Task: estimate the r²SCAN result for ZrTaN3 in C2/m (remark: without LO-TO splitting).
Answer: highest Γ-point phonon frequency 709 cm-1

Task: estimate the r²SCAN result for cubic perovskite CsHgF3 in Pm-3m (remark: without LO-TO splitting).
Answer: highest Γ-point phonon frequency 353 cm-1

Q: What does r²SCAN give for NbO2(OCN) in Pc (remark: without LO-TO splitting)?
A: The highest Γ-point phonon frequency is 2278 cm-1.

Q: What does r²SCAN give for Ra2PdZrO6 in Fm-3m (remark: without LO-TO splitting)?
A: The highest Γ-point phonon frequency is 700 cm-1.

Q: What does r²SCAN give for potassium perrhenate in C2/m (remark: without LO-TO splitting)?
A: The highest Γ-point phonon frequency is 1007 cm-1.

Task: estimate the r2SCAN+rVV10 result for potassium difluoroiodate in Pca21 (remark: without LO-TO splitting).
Answer: highest Γ-point phonon frequency 848 cm-1

Q: What does r²SCAN give for KB5C in P4/nmm (remark: without LO-TO splitting)?
A: The highest Γ-point phonon frequency is 1259 cm-1.

Q: What does r²SCAN give for RbBiB2O6 in Ama2 (remark: without LO-TO splitting)?
A: The highest Γ-point phonon frequency is 1375 cm-1.

Task: estimate the r²SCAN result for KPH2 in Imm2 (remark: without LO-TO splitting).
Answer: highest Γ-point phonon frequency 2337 cm-1

Task: estimate the r2SCAN+rVV10 result for Tl3SbS4 in I-43m (remark: without LO-TO splitting).
Answer: highest Γ-point phonon frequency 348 cm-1

Q: What does r²SCAN give for NaTlSe in P4/nmm (remark: without LO-TO splitting)?
A: The highest Γ-point phonon frequency is 193 cm-1.

Task: estimate the r2SCAN+rVV10 result for K2SrBe2F8 in R-3m (remark: without LO-TO splitting).
Answer: highest Γ-point phonon frequency 857 cm-1

Q: What does r²SCAN give for Bi2SnS4 in R-3m (remark: without LO-TO splitting)?
A: The highest Γ-point phonon frequency is 258 cm-1.

Q: What does r2SCAN+rVV10 give for LuAgTe2 in P3m1 (remark: without LO-TO splitting)?
A: The highest Γ-point phonon frequency is 165 cm-1.

Task: estimate the r²SCAN result for InTiNbN4 in Cmc21 (remark: without LO-TO splitting).
Answer: highest Γ-point phonon frequency 741 cm-1

Q: What does r²SCAN give for KSc2F7 in Cmmm (remark: without LO-TO splitting)?
A: The highest Γ-point phonon frequency is 545 cm-1.

Task: estimate the HSE result for BiMgO(BO3) in Pnma (remark: without LO-TO splitting).
Answer: highest Γ-point phonon frequency 1366 cm-1

Q: What does r²SCAN give for AgScS2 in R-3m (remark: without LO-TO splitting)?
A: The highest Γ-point phonon frequency is 303 cm-1.

Q: What does r2SCAN+rVV10 give for potassium hexafluoroantimonate in R-3 (remark: without LO-TO splitting)?
A: The highest Γ-point phonon frequency is 643 cm-1.

Q: What does HSE give for wadeite-type K2TiSi3O9 (remark: without LO-TO splitting)?
A: The highest Γ-point phonon frequency is 1178 cm-1.

Task: estimate the r²SCAN result for AuRhS2 in C2/m (remark: without LO-TO splitting).
Answer: highest Γ-point phonon frequency 391 cm-1

Q: What does r²SCAN give for lithium metaarsenite in Iba2 (remark: without LO-TO splitting)?
A: The highest Γ-point phonon frequency is 843 cm-1.

Q: What does r²SCAN give for Cs2Cd2W3O12 in R3 (remark: without LO-TO splitting)?
A: The highest Γ-point phonon frequency is 1002 cm-1.

Task: estimate the r²SCAN result for Cu2P2SeS in Cc (remark: without LO-TO splitting).
Answer: highest Γ-point phonon frequency 459 cm-1

In the lab, NdVO4 (I41/amd) shows a highest zone-centre phonon of 871 cm⁻¹ (zircon, single crystal, 298 K, A1g, highest Raman-active mode).
Q: What does r²SCAN give for tetragonal neodymium vanadate (remark: without LO-TO splitting)?
A: The highest Γ-point phonon frequency is 898 cm-1.

Task: estimate the r²SCAN result for ZrV2O6I2 in P-3m1 (remark: without LO-TO splitting).
Answer: highest Γ-point phonon frequency 1021 cm-1

Q: What does r²SCAN give for HgSCN in Pnnm (remark: without LO-TO splitting)?
A: The highest Γ-point phonon frequency is 2131 cm-1.

Task: estimate the r2SCAN+rVV10 result for TlCuHfS3 in Cmcm (remark: without LO-TO splitting).
Answer: highest Γ-point phonon frequency 353 cm-1

Q: What does r²SCAN give for LiBiS2 in I41/amd (remark: without LO-TO splitting)?
A: The highest Γ-point phonon frequency is 221 cm-1.

Q: What does r2SCAN+rVV10 give for LiC2H in P21/m (remark: without LO-TO splitting)?
A: The highest Γ-point phonon frequency is 3389 cm-1.

Q: What does r2SCAN+rVV10 give for Na2SnO3 in C2/m (remark: without LO-TO splitting)?
A: The highest Γ-point phonon frequency is 570 cm-1.

Measurements on K2Si4O9 (P-1) find a highest zone-centre phonon of 1154 cm⁻¹ (powder, micro-Raman).
Q: What does r²SCAN give for K2Si4O9 in P63/m (remark: without LO-TO splitting)?
A: The highest Γ-point phonon frequency is 1206 cm-1.